DFT (PBEsol) run on LaPt3 (space group Pm-3m) finished: volume = 18.1 Å³ per atom [experiment: volume = 16.91 Å³/atom (diffraction)]
DFT-LDA run on tungsten molybdenum oxide WMoO₆ (space group P2₁/m), (001) plane strained biaxially by +3% finished: volume = 13.9 Å³ per atom
DFT (PBE) run on barium monoferrite (BaFe2S4) (space group I4/m) finished: volume = 22.4 Å³ per atom
GFN1-xTB (tight binding) run on NbSe₂ (niobium diselenide) (space group P6₃/mmc), at 1 GPa finished: volume = 17.2 Å³ per atom [experiment: NbSe2 (P63/mmc) at ambient pressure: volume = 21.44 Å³/atom (diffraction)]